Computed values

1. tetragonal NbV4O5 in I4/m, tetragonal: r2SCAN+U magnetic moment 1.5 μB/atom
2. hexagonal CoReCl6 in P-6, hexagonal: r2SCAN+U+rVV10 magnetic moment 0.0 μB/atom
3. rhombohedral CsZn2(BO3)Cl2 in R32, rhombohedral: HSE06 magnetic moment 0.0 μB/atom
4. orthorhombic Li4Mn2ZnGeAs2 in Imm2, orthorhombic: r2SCAN magnetic moment 0.0 μB/atom
5. orthorhombic HfPd in Cmcm, orthorhombic: PBE magnetic moment 0.0 μB/atom
6. hexagonal Li4Cu6PS5 in P-6m2, hexagonal: r2SCAN magnetic moment 0.0 μB/atom
7. cubic Fe4Co3Ge in Im-3m, cubic: r2SCAN magnetic moment 2.1 μB/atom
8. hexagonal CrAt3 in P63/mcm, hexagonal: r2SCAN+rVV10 magnetic moment 0.0 μB/atom
9. cubic Ac2MgAg in Fm-3m, cubic: r2SCAN magnetic moment 0.0 μB/atom
10. orthorhombic EuPtIn in Pnma, orthorhombic: r2SCAN magnetic moment 2.3 μB/atom
11. tetragonal Ni2BeH in I-4m2, tetragonal: PBE magnetic moment 0.0 μB/atom
12. RaPt2 in Fd-3m: r2SCAN magnetic moment 0.0 μB/atom
13. orthorhombic dicalcium cuprate in Immm, orthorhombic: PBE magnetic moment 0.0 μB/atom
14. tetragonal BaLaCo2O6 in P42/mmc, tetragonal: r2SCAN magnetic moment 0.5 μB/atom [measured: Ba0.5La0.5CoO3 (P4/mmm): saturation moment per atom 0.3 μB (5 K, SQUID magnetometry)]
15. tetragonal antimony in I4/mcm, tetragonal: PBE magnetic moment 0.0 μB/atom
16. cubic GdIrAgH6 in F-43m, cubic: r2SCAN (remark: the magnetic order is undecided) magnetic moment 0.0 μB/atom